{"compound": "Ru2InSn", "space_group": "Fm-3m", "method": "DFT (r2SCAN)", "mean Bader basin volume (Ru) [Å³]": 17.7, "mean Bader basin volume (In) [Å³]": 14.3, "mean Bader basin volume (Sn) [Å³]": 15.7}
{"compound": "C12H16F6N2O4V2", "space_group": "No. 2", "method": "r2SCAN+rVV10", "electron mass (along a) [m_e]": 13, "electron mass (at 8° from c) [m_e]": 36}
{"compound": "SrPdGa2", "space_group": "No. 166", "method": "DFT (r2SCAN)", "reflectance (450 nm) [%]": 33, "reflectance (550 nm) [%]": 48, "reflectance (633 nm) [%]": 55, "reflectance (650 nm) [%]": 57}
{"compound": "Fe4Co2SnSi", "space_group": "No. 115", "method": "DFT (r2SCAN)", "electrons per atom (filled shells, Sn 5p)": 3.3, "band centre from the Fermi level (filled shells, Sn 5p) [eV]": -4.49, "electrons per atom (filled shells, Si 3p)": 3.2, "band centre from the Fermi level (filled shells, Si 3p) [eV]": -4.61}
{"compound": "HfRuAl", "space_group": "No. 63", "method": "DFT (r2SCAN)", "permittivity at 633 nm (ε1)": 4.9, "permittivity at 633 nm (ε2)": 16}
{"compound": "Sr2ScO3F", "space_group": "P4/nmm", "method": "DFT (r2SCAN)", "electron effective mass [electron masses]": 0.51}
{"compound": "Tl2CuGeBr5", "space_group": "Cmc21", "method": "r2SCAN+rVV10", "mean Bader charge (Tl) [e]": 0.69, "mean Bader charge (Cu) [e]": 0.52, "mean Bader charge (Ge) [e]": 1.01, "mean Bader charge (Br) [e]": -0.58}
{"compound": "NpOBr4", "space_group": "No. 87", "method": "r2SCAN+rVV10 shifted to the HSE06 gap", "computed onset above band gap [eV]": 0.22, "onset of direct absorption at 10 per μm [eV]": 2.12, "direct absorption at 589 nm [per μm]": 8.0, "efficiency of an ideal solar cell 0.5 μm thick by direct absorption [%]": 20.8}
{"compound": "Mg5Ga", "space_group": "P-6m2", "method": "DFT (r2SCAN)", "formation energy [eV per atom]": -0.02}
{"compound": "Ti3TaZn", "space_group": "No. 12", "method": "DFT (r2SCAN)", "computed band gap with spin-orbit coupling [eV]": 0.00}
{"compound": "Ni4PtSe8", "space_group": "No. 12", "method": "DFT (r2SCAN)", "nearest neighbours (Ni–Se) [Å]": 2.34, "nearest neighbours (Pt–Se) [Å]": 2.56}
{"compound": "V8MoRu2", "space_group": "No. 12", "method": "DFT (r2SCAN)", "remark": "metallic, and in good metals electrons carry most of the heat", "bulk over shear modulus": 2.63, "longitudinal sound speed [km/s]": 6.66, "transverse sound speed [km/s]": 3.34, "mean sound speed [km/s]": 3.75, "Debye temperature [K]": 470, "minimum lattice thermal conductivity [W/(m K)]": 1.3}
{"compound": "Mg5NiZn4", "space_group": "P4/mmm", "method": "DFT (r2SCAN)", "reflectance (450 nm) [%]": 76, "reflectance (550 nm) [%]": 80, "reflectance (633 nm) [%]": 82, "reflectance (650 nm) [%]": 82}
{"compound": "C6H11Cl13N2Zn6", "space_group": "No. 5", "expt.": "volume = 17.30 Å³/atom (120 K, diffraction)", "method": "r2SCAN+rVV10", "volume [Å³ per atom]": 16.7}
{"compound": "Cr2O3F", "space_group": "Imma", "method": "r2SCAN+U", "formation energy [eV per atom]": -2.35}
{"compound": "Pd2Pt3Zn", "space_group": "No. 70", "method": "DFT (r2SCAN)", "mean Bader basin volume (Pd) [Å³]": 14.6, "mean Bader basin volume (Pt) [Å³]": 16.4, "mean Bader basin volume (Zn) [Å³]": 10.5}